Calculated properties

Q: What does r²SCAN give for alpha-Si3N4 (ε_biax = -2.4% in the (0001) plane)?
A: The theoretical band gap is 5.8 eV.
As measured, unstrained Si3N4 (P31c) has an optical gap of 5.6 eV (powder, diffuse reflectance edge).

Task: estimate the GGA-PBEsol result for Ga2Zn3Ag3 (#25).
Answer: theoretical band gap 0.0 eV

Q: What does PET-OMAD-S (machine-learned potential) give for ordered Ga0.5Al0.5Sb (#160)?
A: The volume is 29 Å³ per atom.

Q: What does GGA-PBE give for Mo2Ta (#139)?
A: The resistivity times mean free path, ρλ (in the basal plane) is 8.662 10⁻¹⁶ Ω m² and the resistivity times mean free path, ρλ (along c) is 10.37 10⁻¹⁶ Ω m².

Task: estimate the MACE-MPA-0 (machine-learned potential) result for CoNi3Al4 (Pm).
Answer: energy of formation -0.5 eV per atom

Task: estimate the DFT-LDA result for ordered HfS1.2Se0.8 (#156) (ε_biax = +2% in the (0001) plane).
Answer: theoretical smallest direct gap 0.936 eV

Task: estimate the GGA-PBEsol result for MoCo2 (Fd-3m) (+0.75% uniaxial strain along [001]).
Answer: density 10.10 g/cm³, mean distance to the nearest neighbour 2.443 Å, shortest distance from Mo to its first shell of neighbours 2.710 Å, longest distance from Mo to its first shell of neighbours 2.837 Å and mean transverse strain -0.221 %

Q: What does GGA-PBE give for Hf2S (#194) (ε_biax = +0.5% in the (11-20) plane)?
A: The strain normal to the (11-20) plane is -0.435 %.

Task: estimate the r²SCAN result for Ti2ZrHfN4 (#65) (ε_biax = +1.5% in the (001) plane).
Answer: density of states within about 0.2 eV of the Fermi level 0.437 states/eV per atom, energy relative to the unstrained cell 8.169 meV/atom and mean in-plane stress, positive in tension 8.101 GPa

Q: What does PET-OMat-S (machine-learned potential) give for CuCdZn2O4 (Amm2)?
A: The lowest optical phonon at the zone centre (negative if imaginary) is 34.50 cm⁻¹.

Task: estimate the SevenNet-l3i5 (machine-learned potential) result for Pb2ScSbO6 (#225) ((111) biaxial strain, ε_∥ = -1.5%, ε_⊥ = 0) (remark: doubtful: the cells may differ in a second way, such as a distortion that only some of them made, so their differences needn't come from the stated change).
Answer: energy relative to the unstrained cell 6.918 meV/atom and mean in-plane stress, positive in tension -5.655 GPa

Q: What does GGA-PBEsol give for In2AlN3 (Immm)?
A: The bulk modulus is 199 GPa.

Q: What does GGA-PBEsol give for orthorhombic TiLa2O5 (ε_biax = -2% in the (010) plane)?
A: The theoretical smallest direct gap is 3.632 eV.

Q: What does LAK give for V3HfO8 (#6)?
A: The largest spin moment on one atom is 1.124 μB.

Q: What does WC give for Rh2NdAs2 (#129) (remark: doubtful)?
A: The density of states within about 0.2 eV of the Fermi level is 1.932 states/eV per atom and the spin polarisation near the Fermi level is 68.54 %.

Q: What does r²SCAN give for V4C3Si (P63/mmc)?
A: The energy of formation is -0.6 eV per atom.

Task: estimate the GGA-PBE result for Cd3CoS4 (Amm2).
Answer: density 4.528 g/cm³, mean distance to the nearest neighbour 2.427 Å, lattice constant a 4.067 Å, lattice constant b 8.172 Å, lattice constant c 11.57 Å and mean distance from the Co site to its 4 nearest neighbours 2.353 Å

Task: estimate the GGA-PBEsol result for SiO2 (#152).
Answer: volume 13 Å³ per atom
In the lab, SiO2 (P3121) shows a volume of 12.57 Å³/atom (diffraction).

Q: What does r2SCAN+D3(BJ) give for Ga2CS (#160) (uniaxial strain ε = +2% along [0001])?
A: The volume is 16 Å³ per atom.

Task: estimate the MACE-MPA-0 (machine-learned potential) result for cubic Ag2O (Pn-3m).
Answer: lowest optical phonon at the zone centre (negative if imaginary) 29.04 cm⁻¹

Q: What does r²SCAN give for ordered Sn0.5Ge0.5 (#186)?
A: The transverse speed of sound in a polycrystal is 2.502 km/s and the elastic Debye temperature is 269.6 K.

Q: What does GGA-PBEsol give for an ultrathin sheet of SnSeTe?
A: The density of states within about 0.2 eV of the Fermi level is 0.627 states/eV per atom.

Q: What does LAK give for PbTa4C4Sn (P3m1) (on the lattice of GeTa4C4Sn)?
A: The theoretical band gap is 0.0 eV.

Task: estimate the HSE06@PBE result for Zn8CdMgSe10 (#156) (ε_biax = +3% in the (10-10) plane).
Answer: theoretical band gap 1.6 eV

Q: What does rSCAN give for CsCl-type RuHf?
A: The volume is 17 Å³ per atom.
Experiment gives it a volume of 16.77 Å³/atom (diffraction).

Task: estimate the GGA-PBEsol result for GaB3As3Sb (#25) (remark: doubtful: the gap is so narrow that the bands may be inverted).
Answer: mean electron mass 0.28 electron masses

Task: estimate the r2SCAN+D3(BJ) result for AlGa3O6 (Cm).
Answer: mean electron mass 0.29 electron masses

Q: What does r²SCAN give for an ultrathin sheet of Bi2SSeTe (ε_biax = -0.75% in plane) (remark: without LO-TO splitting)?
A: The top optical phonon is 234 cm⁻¹.

Task: estimate the HSE06@PBE result for CuPt-ordered GaAlAs2 (R3m) (at 1 GPa).
Answer: theoretical band gap 1.5 eV

Q: What does SevenNet-0 (machine-learned potential) give for Hf5Li (#189)?
A: The elastic constant C44 is 17.32 GPa, the Poisson's ratio (Hill average) is 0.423, the longitudinal speed of sound in a polycrystal is 3.090 km/s, the transverse speed of sound in a polycrystal is 1.125 km/s and the elastic Debye temperature is 137.8 K.

Q: What does DFT-LDA give for cubic PbF2?
A: The theoretical band gap is 4.2 eV.
In the lab, PbF2 (Fm-3m) shows a band gap of 5.0 eV (cubic).

Task: estimate the GFN1-xTB (tight binding) result for ordered Si0.5Ge0.5 (#8) (ε_biax = -3% in the (010) plane).
Answer: energy relative to the unstrained cell 19.60 meV/atom and mean in-plane stress, positive in tension -4.447 GPa